Calculations on BeHgZn2Te4 (space group C2) (+2.4% biaxial strain in the (001) plane) with GLLB-SC yield a theoretical electronic band gap of 1.32 eV.
With HSE06@PBE, we obtain for In2GaAl2Sb5 (space group Cm) a theoretical electronic band gap of 0.91 eV.
Calculations on NaAgSe (space group Pmmm) (at 15 GPa) with WC yield a theoretical electronic band gap of 0.00 eV.
Calculations on Cu2ZnGeTe4 (space group I-4) (+0.8% biaxial strain in the (001) plane) with hybrid DFT (HSE06) yield a theoretical electronic band gap of 0.48 eV.
With DFT-PBEsol, we obtain for Al3Ga2In3P8 (space group Cm) (+0.75% biaxial strain in the (001) plane) a theoretical electronic band gap of 1.33 eV.
With DFT (LDA), we obtain for ZnBeSeTe (space group Pmm2) (+2.4% biaxial strain in the (100) plane) a theoretical electronic band gap of 1.05 eV.
With DFT (r2SCAN), we obtain for TiGe (space group F-43m) a theoretical electronic band gap of 0.42 eV.
With PBE+D3(BJ), we obtain for Ge2CO2 (space group I-4m2) (-0.8% biaxial strain in the (001) plane) a theoretical electronic band gap of 1.48 eV.
With WC, we obtain for ScNaSe2 (space group I4_1/amd) a theoretical electronic band gap of 1.13 eV.
Calculations on MoFeB2 (space group I41md) with DFT (LDA) yield a theoretical electronic band gap of 0.00 eV.
With HSE06@PBE, we obtain for beta-Ge3N4 (+0.5% biaxial strain in the (0001) plane) a theoretical electronic band gap of 3.02 eV.
When unstrained VCrO4 (orthorhombic VCrO4-type (phase III), Cmcm) is measured, the band gap is 2.62 eV (powder, 300 K, optical absorption). With DFT-PBEsol, we obtain for VCrO4-III (+2.4% biaxial strain in the (010) plane) (remark: not the ground state) a theoretical electronic band gap of 0.49 eV.
Calculations on B11 CuTi (-0.8% uniaxial strain along [100]) with DFT-PBE yield a theoretical electronic band gap of 0.00 eV.
Calculations on FeCoNi (space group P3m1) (+2% uniaxial strain along [0001]) with PBE+D2 yield a theoretical electronic band gap of 0.00 eV.
Experiment gives In2Ge2O7 (C2/m) a band gap of 4.43 eV. With DFT-PBEsol, we obtain for thortveitite-type In2Ge2O7 (space group C2/m) a theoretical electronic band gap of 1.70 eV.
Calculations on ordered AlP0.375As0.625 (space group P2) with hybrid DFT (HSE06) yield a theoretical electronic band gap of 2.08 eV.